1. triclinic HfAg$_{16}$Si$_{7}$S$_{24}$ in P1: r²SCANh mean atomic volume 21.8 Å³/atom
2. sodium yttrium iodide NaYI4 in P2/c: an estimate of Ce³⁺'s light (r²SCAN+U ΔSCF and a learned potential's force constants, scaled to measurement) predicted energy of the 5d–4f luminescence of Ce³⁺ 3.07 eV
3. orthorhombic LuAlO$_{3}$ (LuAP) in Pnma, face: (1 2 1): a search for surface states (r²SCAN) calculated part of the energy gap E$_{g}$ taken up by surface states 2.44 eV, calculated extent of occupied surface states into the band gap 0.79 eV, calculated band gap narrowing due to unoccupied surface states 1.65 eV
4. orthorhombic BaKPS$_{4}$ in Pnma: an estimate of Ce³⁺'s light (PBEsol ΔSCF and a learned potential's force constants, scaled to measurement) predicted energy of the 5d–4f luminescence of Ce³⁺ 3.17 eV
5. TlI in Cmcm: G₀W₀@r²SCAN quasi-particle gap from single-shot GW 3.25 eV; vs measured: band gap = 2.8 eV
6. orthorhombic C$_{6}$H$_{8}$N$_{4}$ in Pna2$_{1}$: hybrid DFT (HSE06) calculated bandgap energy 2.24 eV
7. wurtzite-stannite Cu2ZnGeS4 in Pmn21: hybrid DFT (HSE06) calculated minimum direct energy gap 1.76 eV, calculated band gap with SOC 1.76 eV; vs measured: smallest direct gap = 2.38 eV (300 K, electrolyte electroreflectance), band gap = 2.25 eV (wurtz-stannite, direct)
8. rhombohedral ZrNI (zirconium nitride iodide) in R-3m: optB86b-vdW density 6.12 g/cm3, decomposition energy ΔE$_{d}$ (compound minus competing phases) -116 meV/atom; vs measured: ZrNI (FeOCl type, Pmmn): density = 5.31 g/cm³ (X-ray density, X-ray powder diffraction)
9. cubic ordered Mg$_{0.125}$Zn$_{0.875}$Se (110) surface in F-43m: the study of adsorption in HSE06+D4 (starting from r²SCAN's structures) (remark: on one of two sides that nearly tie) HSE06-D4 adsorption energy of CO -0.56 eV
10. monoclinic hafnium nickel silicide HfNi$_{3}$Si$_{2}$ (11-3) surface in C2/m: DFT (r2SCAN) (remark: on (11−3), next to Hf and Ni) dissociative chemisorption energy of H$_{2}$S with fragments on neighbouring sites at the r²SCAN level -2.51 eV
11. zincblende indium phosphide, carbon substitutional on phosphorus: the study of a defect (r²SCAN+rVV10, against HSE06's band edges) E$_{f}$(defect) at E$_{F}$ = (E$_{V}$ + E$_{C}$)/2 for the most favorable chemical potentials 2.41 eV
12. half-Heusler yttrium palladium bismuthide (100) surface: r²SCAN+rVV10 surface energy per unit area 1.23 J m-2